First-principles data

compound	symmetry	system	theory	result	observed
MoV2O8	-	sheet, uniaxial Δa/a0 = +0.5%, with a the shortest lattice vector	r²SCAN	unit-cell parameter a 3.627 Å; b-axis lattice constant 18.47 Å; mean nearest-neighbour (NN) spacing 1.710 Å; thickness excluding van der Waals radii 4.308 Å; shortest O–neighbor distance in the first coordination shell 1.561 Å; longest O bond length in the first coordination shell 1.969 Å	-
PdCoNi2	F-43m	-	LAK	electronic DOS in a window of about ±0.2 eV centered on the Fermi energy 0.809 states/eV per atom; mean magnitude of the group velocity on the Fermi surface 3.692 10⁵ m/s; near-EF spin polarization -72.93 %; largest atomic spin magnetic moment 2.197 Bohr magnetons	-
Pb2SSe	R-3m, No. 166	-	PBE	elastic tensor component C33 74.15 GPa; elastic tensor component C44 41.23 GPa; Poisson's ratio (Voigt–Reuss–Hill average) 0.259; polycrystalline longitudinal sound velocity 3.386 km s⁻¹; polycrystalline shear wave velocity 1.931 km s⁻¹; θD from the mean sound velocity 209.0 K	-
Ta2O5	Pmmn, No. 59	[001] axis strained uniaxially by +0.75%	revPBE	harmonic mean of the directional hole effective masses 2.250 m_0	-
Mg2BiSb3O12	Cmm2	-	SCAN	theoretical Eg^dir 1.014 eV	-
Zn3MgS4	Pmm2, No. 25	+3% (001) biaxial strain, out-of-plane dimension fixed	SevenNet-0 (machine-learned potential)	elastic strain energy 16.02 meV atom⁻¹; ⟨σ∥⟩ (tension positive) 3.829 GPa	-
FeHgBa2S4	P4/mmm, No. 123	biaxially strained by +1% in the (110) plane	PBEsol	cell volume per atom 27.7 Å³ per atom	-
Ni2PdTiSi4	Pm, No. 6	+5.4% shear deformation between [001] and [010]	r²SCAN	electronic DOS in a window of about ±0.2 eV centered on the Fermi energy 0.515 states/eV per atom	-
VHfSe4	P2/m, No. 10	-	PBEsol	largest atomic spin magnetic moment 1.539 Bohr magnetons	-
Si5Ge3Sn2	R3m, No. 160	-	GFN1-xTB (tight binding)	cell volume per atom 24.3 Å³ per atom	-
AlIn3P4	P-43m, No. 215	biaxially strained by +2.4% in the (001) plane	PBE0@PBE	theoretical Eg^dir 2.243 eV	AlIn3P4 (alloy, P63mc): band gap 2.05 eV (nanostructure, 300 K, cathodoluminescence)
TiZrHf2O8	Pm, No. 6	biaxially strained by -1.6% in the (001) plane	PET-MAD-S 1.6 (machine-learned potential)	elastic strain energy 4.620 meV atom⁻¹; ⟨σ∥⟩ (tension positive) -4.243 GPa	-
Ru2GeSi	P2_1, No. 4	biaxially strained by -3% in the (001) plane	PBEsol	unit-cell parameter a 4.610 Å; b-axis lattice constant 4.618 Å; cell parameter along the c axis 4.957 Å; density ρ 9.534 g/cm3; mean nearest-neighbour (NN) spacing 2.385 Å; shortest Ge–neighbor distance in the first coordination shell 2.397 Å	-
Mn2SSe	C2/m, No. 12	[001] axis strained uniaxially by +0.8%	LDA	magnetic moment per atom 0.00 μB/atom	-
HfTi3AlN3	P-6m2	-	rSCAN	theoretical E_gap 0.00 eV	-
ZrHfO4	P-4m2, No. 115	biaxially strained by +1.6% in the (001) plane	SevenNet-0+D3(BJ) (machine-learned potential)	cell volume per atom 11.5 Å³ per atom	-